How well do first-principles methods describe Ba6BiB3S12 (P21/c)?

Volume
- experiment: 25.68 Å³/atom (293 K, diffraction)
- calculated, DFT-PBEsol: 24.57 Å³/atom
- calculated, DFT-HSE06: 26.06 Å³/atom
- calculated, DFT-PBE: 26.35 Å³/atom
- calculated, revPBE+D3: 24.75 Å³/atom
- calculated, DFT (LDA): 23.68 Å³/atom
- calculated, PBE0: 26.01 Å³/atom
- calculated, LAK: 26.96 Å³/atom
- calculated, optB86b-vdW: 25.09 Å³/atom
- calculated, vdW-DF2: 27.94 Å³/atom
- calculated, vdW-DF-cx: 24.69 Å³/atom
- calculated, HSEsol: 24.84 Å³/atom
- calculated, r²SCAN+D3: 25.41 Å³/atom
- calculated, AM05: 25.22 Å³/atom
- calculated, optB88-vdW: 25.57 Å³/atom